Q: What does PBEsol give for tetragonal LiInGeSe4 in I-4?
A: The atomic volume is 25.2 Å³/atom.

Experiment gives C3H3IO2 (Cmce) at ambient pressure a volume of 13.97 Å³/atom (213 K, diffraction).
Task: estimate the SevenNet-0+D3(BJ) (machine-learned potential) result for orthorhombic C3H3IO2 in Cmce (at 1 GPa).
Answer: atomic volume 12.1 Å³/atom

Q: What does PBEsol give for orthorhombic HfSn3O8 in Cmmm?
A: The atomic volume is 12.3 Å³/atom.

Q: What does PET-OMat-S (machine-learned potential) give for rhombohedral LiCa2AgCl6 in R3 (at 1.5 GPa)?
A: The atomic volume is 24.1 Å³/atom.

Task: estimate the PBE0 result for tetragonal MgTlAlTe4 in I-4.
Answer: atomic volume 34.3 Å³/atom

Q: What does HSE06+D3(BJ) give for TaWSSe3 in P-3m1 (at 8 GPa)?
A: The atomic volume is 17.5 Å³/atom.

Q: What does MACE-MPA-0 (machine-learned potential) give for orthorhombic CaIrIn in Pnma?
A: The atomic volume is 22.4 Å³/atom.

Task: estimate the PBEsol result for trigonal BaIrSiO6 in P312 (remark: doubtful).
Answer: atomic volume 13.8 Å³/atom